Calculated properties

With PET-OMat-S (machine-learned potential), we obtain for W₂NbC₃ (P6̄m2) (P3m1 site ordering, fraction of unlike pairs = 33%) a heat of formation of 0.0 eV/atom.
Experimentally, InP (F-43m) has a formation enthalpy of -88.7 kJ/mol (298 K). Calculations on InP (P6₃/mmc) with LDA yield a heat of formation of 0.0 eV/atom.
Calculations on Al₂YbYO₆ (P3̄m1) with SevenNet-0 (machine-learned potential) yield a heat of formation of -3.0 eV/atom.
With r2SCAN, we obtain for ordered Ta₀.₅Nb₀.₅P (Imm2) a heat of formation of -1.0 eV/atom.
Calculations on InGa3P3Sb (Pmm2) with PW91 (remark: doubtful: it includes the strain energy of another functional's geometry) yield a heat of formation of -0.3 eV/atom.
Calculations on ordered Ca₀.₅Sr₀.₅HfO₃ (Pmm2) with PBEsol (remark: doubtful: it includes the strain energy of another functional's geometry) yield a heat of formation of -3.5 eV/atom.
Calculations on Ga₂Ni₄K (I4/mcm) with PBE yield a heat of formation of -0.1 eV/atom.
With PBE, we obtain for BiRuO3 (R3m) a heat of formation of -0.8 eV/atom.
With PBEsol, we obtain for AlV₄N₃ (P6₃/mmc) a heat of formation of -1.1 eV/atom.
Calculations on Ga₂Pt₃Sb₂ (C2/m) with LDA (remark: doubtful: it includes the strain energy of another functional's geometry) yield a heat of formation of -0.5 eV/atom.
Calculations on GeCSe4 (Cc) with PBE yield a heat of formation of 0.3 eV/atom.
Calculations on BiScN2 (C2/m) with PET-OMat-S (machine-learned potential) yield a heat of formation of -0.5 eV/atom.
Calculations on CuSnO2 (P4/nmm) with MACE-MPA-0 (machine-learned potential) (remark: doubtful: it includes the strain energy of another functional's geometry) yield a heat of formation of -1.0 eV/atom.
With SevenNet-l3i5 (machine-learned potential), we obtain for ordered InP₀.₆As₀.₄ (R3m) a heat of formation of -0.2 eV/atom.
Calculations on Ba2GaTaO6 (P4/mmm) with MACE-MPA-0 (machine-learned potential) yield a heat of formation of -2.8 eV/atom.
With PET-MAD-S 1.6 (machine-learned potential), we obtain for ordered Hf₀.₂₅Zr₀.₂₅Ti₀.₅S₂ (P422) a heat of formation of -1.4 eV/atom.
Calculations on ScB₇N₈ (Imm2) with vdW-DF2 (remark: doubtful: it includes the strain energy of another functional's geometry) yield a heat of formation of -1.0 eV/atom.
With PET-MAD-S 1.6 (machine-learned potential), we obtain for AlW₄Nb₂Ta (P4/mmm) a heat of formation of 0.0 eV/atom.
Calculations on SnInAu₉Sb (P4mm) with r2SCAN (remark: doubtful: it includes the strain energy of another functional's geometry) yield a heat of formation of 0.0 eV/atom.
With PET-OMAD-S (machine-learned potential), we obtain for Be₂Li₂CS (P4mm) (remark: doubtful: it includes the strain energy of another functional's geometry) a heat of formation of -0.4 eV/atom.
With PBE, we obtain for ordered Cd₀.₅Zn₀.₅MnTe₂ (R3m) a heat of formation of -0.3 eV/atom.
With PBE, we obtain for Ni₈Fe₃Si₅ (Pm3̄m) a heat of formation of -0.3 eV/atom.
Calculations on PtCu2 (C2/m) with PBE yield a heat of formation of -0.1 eV/atom.
With PBE, we obtain for BaSnTi2O6 (I4mm) a heat of formation of -2.7 eV/atom.
Calculations on SnBaNa₂O₄ (P6̄m2) with PBE+D3(BJ) (remark: doubtful: it includes the strain energy of another functional's geometry) yield a heat of formation of -1.8 eV/atom.
Experiment gives Pt3Ga (Pm-3m) a formation enthalpy of -165 kJ/mol, or -0.428 eV/atom (powder, direct synthesis calorimetry at 1373 K). With PET-OMAD-S (machine-learned potential), we obtain for L12 Pt3Ga (Pm-3m) a heat of formation of -0.4 eV/atom.
Calculations on Ti₃ScN₄ (Pm3̄m) with PET-OMat-S (machine-learned potential) yield a heat of formation of -1.8 eV/atom.
Calculations on Ga₂InAs₂Sb (P3m1) with PBEsol yield a heat of formation of -0.1 eV/atom.
With r2SCAN, we obtain for ScSn2TaO6 (Amm2) a heat of formation of -2.5 eV/atom.
Calculations on AlYN₂ (P3m1) with SevenNet-0 (machine-learned potential) yield a heat of formation of -1.2 eV/atom.
Calculations on IrRu₆ (P3̄m1) with SevenNet-0 (machine-learned potential) yield a heat of formation of 0.0 eV/atom.
As measured, GaAs (zincblende, F-43m) has a formation enthalpy of -74 kJ/mol, or -0.383 eV/atom. Calculations on GaAs (P63/mmc) with PBEsol yield a heat of formation of 0.0 eV/atom.